First-principles data

[DFT-PBE] CrPI [R3m], sheet, 4 layers: density of states N(E) averaged over approximately EF ± 0.2 eV = 0.595 states/eV per atom, spin polarization around the Fermi energy = 98.24 %, largest on-site spin moment = 2.296 μB
[DFT-r2SCAN] Cd5S3Se2 [I-4m2, tetragonal], point defect Ag_Cd (next to 2 S and 2 Se), x_Ag = 20% (remark: doubtful: two programs disagree under PBEsol): unit-cell parameter c = 29.75 Å
[DFT-PBEsol] wurtzite aluminum phosphide [P63mc, hexagonal], (11-20)-oriented surface, slab thickness = 9.7 Å: average nearest-neighbor distance = 2.339 Å, extent of the slab's atomic coordinates along the surface normal = 8.067 Å, minimum interatomic distance = 2.302 Å
[DFT-r2SCAN] Tl4K3CsO4 [P1, triclinic]: CBM effective mass = 0.44 m0
[PET-MAD-S 1.6 (machine-learned potential)] Al2GaIn2As5 [Cm, monoclinic]: volume = 24.9 Å3/atom
[DFT-r2SCAN] T′-lanthanum cuprate, (100)-oriented surface, slab thickness = 7.9 Å (remark: doubtful): density of states N(E) averaged over approximately EF ± 0.2 eV = 0.345 states/eV per atom
[MACE-MPA-0 (machine-learned potential)] WTaS2Se2 [P3m1, trigonal], neutral point defect S_i, 24-atom supercell, elemental reference states (remark: doubtful: it includes the strain energy of another functional's geometry): defect formation enthalpy ΔHf = 2.29 eV
[DFT-PBE] 2H-tungsten ditelluride [P63/mmc, hexagonal]: computed min. direct gap = 1.011 eV
[DFT (LDA)] Mn2SrP2 [P-3m1, trigonal], (11-20)-oriented surface, slab thickness = 7.5 Å: E_vac − EF = 3.54 eV
[vdW-DF-cx] Ge4Si3C [R3m], Al substituting for Si (site 1 of 3), 1 in 12 (remark: doubtful: it includes the strain energy of another functional's geometry): ΔE_sub = -1.19 eV
[optB88-vdW] hexagonal close-packed rhodium, (10-11)-oriented surface, slab thickness = 6.2 Å: E_vac − EF = 5.35 eV; vs measured: Rh (fcc, Fm-3m): work function = 4.8 eV (photoelectric)
[HSE06@PBE] ReLi2Cl6 [R-3, rhombohedral], two-dimensional (2D) nanosheet, 1L nanosheet: ionization potential (IP) = 7.52 eV
[MACE-MPA-0 (machine-learned potential)] GaYO3 [R32, rhombohedral]: B0 = 158 GPa
[DFT-PBE] ZrHf [R-3m, rhombohedral], (10-10)-oriented surface, slab thickness = 3.6 Å: computed bandgap = 0.00 eV
[PW91] VMgLiO4 [Cmcm, orthorhombic] (remark: doubtful: it includes the strain energy of another functional's geometry): E_form = -2.55 eV per atom
[DFT-PBE] CoMoSi [F-43m, cubic], (110)-oriented surface, slab thickness = 7.8 Å: E_vac − E_CBM = 4.72 eV
[DFT (LDA)] BiSrBa [I4/mmm, tetragonal], (100)-oriented surface, slab thickness = 7.6 Å: E_vac − EF = 1.55 eV
[DFT-r2SCAN] GaAl3O6 [R-3], (11-20) surface, 4.9 Å film: E_vac − E_CBM = 3.55 eV
[DFT-PBE] LaMn2Si2 [I4/mmm]: density of states N(E) averaged over approximately EF ± 0.2 eV = 0.616 states/eV per atom, spin polarization around the Fermi energy = -14.23 %, largest on-site spin moment = 1.936 μB; vs measured: ordered moment = 2.4 μB (for Mn, roughly, the total moment in a canted structure, at 2 K, by neutron diffraction)
[DFT-r2SCAN] chromium(III) selenide [R-3, rhombohedral], neutral point defect O_i, 30-atom host supercell: total spin magnetic moment of the cell = 0.021 μB, largest on-site spin moment = 2.925 μB
[MACE-MPA-0 (machine-learned potential)] ZnBa2TeO6 [Fm-3m, cubic]: volume = 14.2 Å3/atom
[DFT-PBE] RhCo3 [P-6m2], Pd substituting for Rh, 25% Pd: density of states N(E) averaged over approximately EF ± 0.4 eV = 0.998 states/eV per atom, spin polarization around the Fermi energy = -41.86 %, total spin magnetic moment of the cell = 22.43 μB, largest on-site spin moment = 1.843 μB
[DFT-PBEsol] Sn3GeHf2N8 [Pm, monoclinic]: CBM effective mass = 0.24 m0
[DFT-PBE] hexagonal niobium diboride, neutral point defect N_i, 24-atom host supercell: density of states N(E) averaged over approximately EF ± 0.4 eV = 0.307 states/eV per atom
[DFT (LDA)] Ga3Se2S [Cm, monoclinic]: computed min. direct gap = 0.848 eV
[PBE+D3(BJ)] MoWS4 [P-6m2, hexagonal], point defect As_S (next to 3 W), site fraction 1/16: computed largest gap near EF = 0.449 eV, computed highest occupied to lowest unoccupied eigenvalue gap = 0.000 eV; vs measured: undoped MoWS4 (alloy, P63/mmc): band gap = 1.4 eV (photoluminescence at ambient conditions)
[DFT-PBE] GaIn2P2As [Imm2, orthorhombic], (010)-oriented surface, slab thickness = 6.1 Å: ionization potential (IP) = 4.86 eV
[DFT (LDA)] InPd3 [Pm-3m, cubic], (111)-oriented surface, slab thickness = 9.1 Å: specific surface energy = 1.48 J/m2
[PET-OMat-S (machine-learned potential)] SiGe7 [P-43m]: transverse elastic wave velocity in the polycrystal = 3.072 km/s, Debye temperature from elastic constants = 352.7 K
[RPBE] RbKAl2F8 [Cmmm] (remark: doubtful: it includes the strain energy of another functional's geometry): ΔE_mix vs. P4/mbm KAlF4 and P4/mbm RbAlF4 = 1.084 meV/atom
[r²SCAN+rVV10] MnLaAs [P4/nmm, tetragonal], (100)-oriented surface, slab thickness = 6.0 Å (remark: doubtful: it includes the strain energy of another functional's geometry): specific surface energy = 1.17 J/m2
[DFT-PBE] thortveitite-type indium germanate [C2/m, monoclinic], (110)-oriented surface, slab thickness = 15.9 Å: ionization potential (IP) = 7.36 eV